Calculated properties

| formula | space group | system | method | remark | result | measured |
|---|---|---|---|---|---|---|
| MoWFe2Ga4Ge4 | I-42m | - | AM05 | - | calculated band gap 0.00 eV | - |
| titanium tantalum aluminum carbide (Ti3Ta3Al2C4) | #156 | substitutional Zr on the Ti site (ZrTi) (site 3 of 3), 1 in 12 | GGA-PBEsol | - | density of states within about 0.4 eV of the Fermi level 0.337 states/eV per atom | - |
| MgScGaO4 | R3m | (11-20) surface, 8.2 Å film | GGA-PBEsol | - | ionization potential 5.70 eV | - |
| Ru2RhNiAl4 | Pmm2 | - | r²SCAN | - | lattice constant a 3.009 Å; lattice constant b 4.132 Å; lattice constant c 8.297 Å | - |
| niobium tungsten silicide (NbW2Si6) | #21 | neutral antisite W on the Nb sublattice (WNb), 36-atom cell, from the pure elements | GGA-PBEsol | - | formation energy 0.90 eV | - |
| ZrSc2As2Se2 | #47 | - | GGA-PBE | - | density of states within about 0.4 eV of the Fermi level 0.386 states/eV per atom | - |
| In2SeS | R3m | sheet, 1 layer | HSE06@PBE | doubtful | ionization potential 6.79 eV | - |
| Li2NbBiO6 | R-3 | neutral Li vacancy, 40-atom cell, from the pure elements | GGA-PBE | doubtful: it includes the strain energy of another functional's geometry | formation energy 5.07 eV | - |
| ordered KAu4Sn0.5Ge1.5 | #42 | - | GGA-PBE | doubtful: the cell and its end members may not have kept one structure | energy of mixing from KAu4Sn2 and KAu4Ge2 in the I4/mcm structure 4.203 meV/atom | - |
| barium disilicide(11-20) slab | #191 | 8.2 Å film | PBE+D3 | - | work function 3.25 eV | - |
| IrCuAl2 intermetallic | #67 | (110) slab, 4.3 Å film | r²SCAN | - | calculated band gap 0.00 eV | - |
| Co2CuAl intermetallic | #15 | - | r²SCAN | - | magnetic moment 0.77 μB/atom | - |
| ordered PdGe0.5Si0.5(100) slab | #4 | 4.9 Å film | PW91 | - | work function 4.49 eV | - |
| InSb3SeTe5 | #6 | atomically thin sheet, 2 layers | optB88-vdW | doubtful | electron affinity 4.86 eV | - |
| ordered InP0.4As0.4Sb0.2(100) slab | #119 | 8.6 Å film | DFT-LDA | - | electron affinity 4.25 eV | - |
| magnesium lead oxide (Mg2PbO4) | #227 | - | r²SCAN | doubtful: it includes the strain energy of another functional's geometry | formation energy -2.18 eV/atom | - |
| ZrSSe | P-6m2 | neutral Se vacancy, 24-atom cell | DFT-LDA | - | density of states within about 0.4 eV of the Fermi level 0.413 states/eV per atom | - |
| niobium carbide | #194 | - | GGA-PBE | - | formation energy -0.47 eV/atom | NbC (face-centred cubic, Fm-3m): formation enthalpy = -140.6 kJ/mol |
| lead selenide | - | atomically thin sheet | GGA-PBEsol | - | ionization potential 4.40 eV | - |
| ordered FeGe0.5Si0.5(001) slab | #4 | 9.2 Å film | GGA-PBE | - | density of states within about 0.2 eV of the Fermi level 0.798 states/eV per atom; spin polarisation near the Fermi level -48.04 %; largest spin moment on one atom 2.128 μB | - |
| 4H-SnSe2 | P63mc | sheet, 2 layers | PBE+D3(BJ) | - | ionization potential 5.90 eV | - |
| Nb2Zr4C3N3 | #164 | substitutional P on the C site (PC) (next to 6 Zr), 16.7% P | GGA-PBEsol | - | density of states within about 0.4 eV of the Fermi level 0.320 states/eV per atom | - |
| vanadium tungsten nitride (VWN2) | #44 | (100) slab, 5.7 Å film | r²SCAN | - | work function 4.59 eV | - |
| ordered BiTe0.5Se0.5 | #156 | substitutional Sn on the Bi site (SnBi) (site 6 of 6), 5.56% Sn | PBEsol+D3(BJ) | - | calculated gap between filled and empty levels 0.000 eV | - |
| ordered Ge0.8Si0.2 | #12 | - | HSE06@PBE | - | calculated band gap 0.94 eV | Ge0.8Si0.2 (diamond, random alloy, Fd-3m): band gap = 0.85 eV (300 K) |
| cobalt diarsenide | #2 | neutral Co vacancy defect (VCo), 36-atom cell, Co-rich | GGA-PBEsol | - | formation energy 3.03 eV | - |
| L12 TaCo3 | Pm-3m | (111) surface, 6.2 Å film | GGA-PBE | - | work function 4.70 eV | - |
| NbWMo2Se8 | Pmm2 | As substituting for Se (site 1 of 4), 1 in 16 | r2SCAN+D3(BJ) | - | lattice constant a 3.343 Å; lattice constant b 12.88 Å; lattice constant c 5.787 Å; mean distance from the doped site to its 3 nearest neighbours 2.552 Å; change in volume per atom -0.158 % | - |
| CoPtGeSi | Pmc21 | (010) surface, 12.1 Å film | GGA-PBEsol | - | work function 4.71 eV | - |
| ScAlInGaO6 | R3 | - | GGA-PBE | doubtful: it includes the strain energy of another functional's geometry | energy of mixing from Sc2InGaO6 and Al2InGaO6 in the R3 structure -3.398 meV/atom | - |
| mercuric sulfate | #31 | - | GGA-PBEsol | - | lattice constant a 6.564 Å; lattice constant b 4.820 Å; lattice constant c 4.871 Å | a = 6.581, b = 4.785, c = 4.821 Å (diffraction, on the paper's own axes) |
| hcp ruthenium(10-10) slab | - | 11.7 Å film | GGA-PBEsol | - | density of states within about 0.2 eV of the Fermi level 1.124 states/eV per atom | - |